DFT results

Crystal; Space group; Case; Functional; Remark; Result; lab value
magnesium methanide; Fm-3m, cubic; Pd_Mg center, 6.25% Pd doping; DFT (r2SCAN); doubtful: the moment doesn't fit the electron count, so bands are partly filled on this k-mesh; "calculated largest spacing between adjacent energy levels near the Fermi level 1.159 eV; calculated E_LUMO − E_HOMO 0.000 eV"; -
β-indium(II) selenide; P6₃/mmc, hexagonal; Rh_Se center, 1-in-16 replacement; hybrid DFT (HSE06); doubtful: it includes the strain energy of another functional's geometry; ΔE_sub 3.34 eV; -
BaPt₄In₆(001); I-42m, tetragonal; 10.0 Å thick film; optB88-vdW; doubtful; density of states N(E) averaged over approximately E_F ± 0.2 eV 0.682 states/eV per atom; -
Sc2V2GeSi; P4mm; -; PBEsol+DMFT; -; "maximum long-time d-shell magnetic moment in the paramagnetic phase 0.280 μB; maximum short-time (τ = 0) d-shell moment 1.883 μB"; -
ordered Sn₀.₅Ge₀.₅Te; -; nanosheet; HSEsol; doubtful; ionisation energy 4.49 eV; -
Ba₆MgPbO₂; Fm-3m, cubic; -; hybrid DFT (HSE06); -; calculated E_gap 0.00 eV; -
Ba₂SH₂; P-3m1, trigonal; -; hybrid DFT (HSE06); -; "lattice parameter along the a axis 4.501 angstrom; c 7.322 angstrom"; -
indium orthotantalate; Cmmm, orthorhombic; -; HISS; -; calculated E_gap 5.03 eV; -
InAlAsSb; P3m1, trigonal; In_As[0] center, 36 atoms/cell; optB88-vdW; doubtful; "total magnetic moment per cell 0.232 μB; largest local spin magnetic moment μ_spin 0.056 μB"; -
MgNiSi; I4/mmm, tetragonal; V_Ni[0] center, vs. pure elements, 30 atoms/cell; DFT (r2SCAN); -; ΔE_f 1.16 eV; -
Ta₂CN; P-6m2, hexagonal; Bᵢ[0] center, 32 atoms/cell; DFT (PBEsol); -; density of states N(E) averaged over approximately E_F ± 0.4 eV 0.380 states/eV per atom; -
VPtGa(100); I4mm, tetragonal; 9.7 Å thick film; v2-sregTM; -; electron work function 4.36 eV; -
Cr₃MnGa₂; P4mm, tetragonal; Sn_Ga center (next to 6 Cr, 4 Ga and 4 Mn), 1-in-8 replacement; DFT (PBEsol); -; density of states N(E) averaged over approximately E_F ± 0.4 eV 0.810 states/eV per atom; -
InAl₂NP₂; I-4m2, tetragonal; -; DFT (r2SCAN); -; enthalpy of formation -0.59 eV/atom; -
YAu3Ga2; P-1; neutral Ga vacancy (next to 5 Au), 24-atom cell; DFT (LDA); -; density of states N(E) averaged over approximately E_F ± 0.4 eV 0.401 states/eV per atom; -
NiCr₂Te₄; I4₁/amd, tetragonal; Cr_Ni[0] center, vs. pure elements, 28 atoms/cell; DFT (PBEsol); -; ΔE_f 0.94 eV; -
ordered Sn₀.₂Ge₀.₆Si₀.₂; R3m, rhombohedral; -; DFT (r2SCAN); -; "lattice parameter along the a axis 4.104 angstrom; c 50.41 angstrom"; -
TaW₃Se₆Te₂; P3m1, trigonal; Sb_Te center (next to 3 Ta), 1-in-6 replacement; DFT (r2SCAN); -; density of states N(E) averaged over approximately E_F ± 0.4 eV 0.220 states/eV per atom; -
magnesium ditantalate; P4₂/mnm, tetragonal; Ge_Ta center, 1-in-8 replacement; hybrid DFT (HSE06); -; "calculated largest spacing between adjacent energy levels near the Fermi level 4.329 eV; calculated E_LUMO − E_HOMO 0.000 eV"; undoped MgTa2O6 (P42/mnm): band gap = 4.28 eV (absorption edge in optical transmission)
Ti₃V₃Pb₂O; P1, triclinic; -; DFT (r2SCAN); -; calculated E_gap 0.00 eV; -
Ca₂CuFeO₃Se(100); P4/nmm, tetragonal; 5.7 Å thick film; DFT (PBEsol); -; surface energy per unit area 0.86 J m⁻²; -
scheelite-type CaMoO4; I41/a; Ge substituting for O, 1 in 16; DFT (r2SCAN); doubtful: the cell isn't fully relaxed; ΔE_sub 7.56 eV; -
ZrP2O6F2; -; neutral P vacancy in a sheet, 33-atom cell; hybrid DFT (HSE06); -; EA 4.92 eV; -
MgScPdNi; F-43m, cubic; V_Ni[0] center, 32 atoms/cell; DFT (PBEsol); -; density of states N(E) averaged over approximately E_F ± 0.4 eV 0.624 states/eV per atom; -